Simulation summary

Experimentally, WS2 (R3m) has a volume of 17.74 Å³/atom (diffraction). We ran optB88-vdW on 3R-WS2 and found that its atomic volume is 18 A^3/atom. When Nb1 Se4 V1 (space group P-6m2) is calculated with PBE+D3(BJ), the atomic volume is 20 A^3/atom. In experiments on unstrained BaTiO3 (R3m), the volume is 12.84 Å³/atom (diffraction). When rhombohedral BaTiO3 (+1% biaxial strain in the (0001) plane) is calculated with rigid-ion Morse (force field) (remark: doubtful), the atomic volume is 13 A^3/atom. When Mo1 S4 Sn1 (space group P-6m2) (-2.4% biaxial strain in the (0001) plane) is calculated with r2SCAN+rVV10, the atomic volume is 19 A^3/atom. In experiments on SrO (Fm-3m) at ambient pressure, the volume is 14.99 Å³/atom (diffraction). When rock-salt SrO (at 4 GPa) is calculated with r2SCAN, the atomic volume is 17 A^3/atom. We ran rev-vdW-DF2 on Mo1 Se2 Te2 W1 (space group P-6m2) and found that its atomic volume is 23 A^3/atom. When C5 Hf3 Nb3 (space group Cm) (-2% biaxial strain in the (100) plane) is calculated with MACE-MPA-0 (machine-learned potential), the atomic volume is 13 A^3/atom. We ran PBEsol on Na9Ga4 (space group Cmcm) and found that its atomic volume is 26 A^3/atom. We ran PBE+D3(BJ) on Mo1 S1 Te1 (space group R3m) (+3.6% biaxial strain in the (0001) plane) and found that its atomic volume is 21 A^3/atom. We ran PBE+D3(BJ) on Mo3 S5 Ta1 Te3 (space group Pm) (+2.4% uniaxial strain along [100]) and found that its atomic volume is 20 A^3/atom. When Zr2CN (space group P4/mmm) (+2.25% uniaxial strain along [100]) is calculated with r2SCAN, the atomic volume is 13 A^3/atom. We ran PET-OMat-S (machine-learned potential) on Co3 Pt2 Si10 (space group R-3m) and found that its atomic volume is 14 A^3/atom.